rhombohedral ScSe2Tl (R-3m) by PET-OMat-S (machine-learned potential) => elastic stiffness constant C44 24.98 GPa, Poisson's ratio (Voigt–Reuss–Hill average) 0.263, polycrystalline longitudinal sound velocity 3.430 km s⁻¹, vt (polycrystal) 1.945 km s⁻¹, Debye temperature (elastic) 215.7 K
CaHfN2 (I41/amd) by PBEsol => elastic stiffness constant C44 44.41 GPa, Poisson's ratio (Voigt–Reuss–Hill average) 0.288, polycrystalline longitudinal sound velocity 6.085 km s⁻¹, vt (polycrystal) 3.320 km s⁻¹, Debye temperature (elastic) 473.5 K
CdPbCl6 (R-3) by SevenNet-0+D3(BJ) (machine-learned potential) => elastic stiffness constant C44 13.91 GPa, Poisson's ratio (Voigt–Reuss–Hill average) 0.299, polycrystalline longitudinal sound velocity 3.183 km s⁻¹, vt (polycrystal) 1.705 km s⁻¹, Debye temperature (elastic) 191.5 K
NiCl3 (R-3) by rev-vdW-DF2 => elastic stiffness constant C44 2.90 GPa, largest single-site spin moment (m_max) 0.677 Bohr magnetons, Poisson's ratio (Voigt–Reuss–Hill average) 0.340
Sc2TiC3 (P-3m1) by MACE-MPA-0 (machine-learned potential) => elastic stiffness constant C44 99.94 GPa, Poisson's ratio (Voigt–Reuss–Hill average) 0.258, polycrystalline longitudinal sound velocity 8.344 km s⁻¹, vt (polycrystal) 4.762 km s⁻¹, Debye temperature (elastic) 690.3 K
cubic LiNbPbRu (F-43m) by LDA => elastic stiffness constant C44 71.24 GPa, Poisson's ratio (Voigt–Reuss–Hill average) 0.343, polycrystalline longitudinal sound velocity 4.728 km s⁻¹, vt (polycrystal) 2.313 km s⁻¹, Debye temperature (elastic) 309.6 K
rhombohedral AgPt3Si6 (R-3m) by MACE-MPA-0 (machine-learned potential) => elastic stiffness constant C44 7.50 GPa, Poisson's ratio (Voigt–Reuss–Hill average) 0.437, polycrystalline longitudinal sound velocity 3.959 km s⁻¹, vt (polycrystal) 1.321 km s⁻¹, Debye temperature (elastic) 174.6 K
trigonal Fe3Mn8Nb (P3m1) by SevenNet-l3i5 (machine-learned potential) => elastic stiffness constant C44 73.50 GPa, Poisson's ratio (Voigt–Reuss–Hill average) 0.340, polycrystalline longitudinal sound velocity 6.552 km s⁻¹, vt (polycrystal) 3.229 km s⁻¹, Debye temperature (elastic) 474.4 K
cubic Ca2CoO6P (Fm-3m) by PBEsol => elastic stiffness constant C44 114.1 GPa, largest single-site spin moment (m_max) 2.847 Bohr magnetons, Poisson's ratio (Voigt–Reuss–Hill average) 0.277, polycrystalline longitudinal sound velocity 8.461 km s⁻¹, vt (polycrystal) 4.700 km s⁻¹, Debye temperature (elastic) 727.7 K
trigonal Co2HfP2 (P-3m1) by PET-OMat-S (machine-learned potential) => elastic stiffness constant C44 98.41 GPa, Poisson's ratio (Voigt–Reuss–Hill average) 0.312, polycrystalline longitudinal sound velocity 5.700 km s⁻¹, vt (polycrystal) 2.977 km s⁻¹, Debye temperature (elastic) 412.4 K
tetragonal LiPt2Zr (P4/mmm), on the lattice of LiNbPt2 by PBEsol => elastic stiffness constant C44 93.20 GPa, Poisson's ratio (Voigt–Reuss–Hill average) 0.327, polycrystalline longitudinal sound velocity 4.410 km s⁻¹, vt (polycrystal) 2.237 km s⁻¹, Debye temperature (elastic) 308.6 K
rhombohedral perovskite AlLaO3 by MACE-MPA-0+D3(BJ) (machine-learned potential) (remark: doubtful: the cell is unstable against strain in DFT) => elastic stiffness constant C44 108.7 GPa, Poisson's ratio (Voigt–Reuss–Hill average) 0.269, polycrystalline longitudinal sound velocity 7.206 km s⁻¹, vt (polycrystal) 4.048 km s⁻¹, Debye temperature (elastic) 604.1 K [measured: C44 121 GPa (Brillouin scattering and ultrasound)]
trigonal Hf2Pt2S10V (P-3m1) by MACE-MPA-0+D3(BJ) (machine-learned potential) => elastic stiffness constant C44 15.77 GPa, Poisson's ratio (Voigt–Reuss–Hill average) 0.239
Ga5P2As2Sb (R3m) by GFN1-xTB (tight binding) => elastic stiffness constant C44 25.05 GPa, Poisson's ratio (Voigt–Reuss–Hill average) 0.307, Vickers hardness (empirical model) 4.051 GPa, polycrystalline longitudinal sound velocity 4.546 km s⁻¹, vt (polycrystal) 2.399 km s⁻¹, Debye temperature (elastic) 275.7 K
ZrCrAl6 (P4/mmm) by MACE-MPA-0 (machine-learned potential) => elastic stiffness constant C44 94.58 GPa, Poisson's ratio (Voigt–Reuss–Hill average) 0.218, polycrystalline longitudinal sound velocity 7.575 km s⁻¹, vt (polycrystal) 4.547 km s⁻¹, Debye temperature (elastic) 595.4 K
W3Co2Cu3 (P-62m) by MACE-MPA-0 (machine-learned potential) => elastic stiffness constant C44 82.02 GPa, Poisson's ratio (Voigt–Reuss–Hill average) 0.364, polycrystalline longitudinal sound velocity 4.775 km s⁻¹, vt (polycrystal) 2.208 km s⁻¹, Debye temperature (elastic) 312.2 K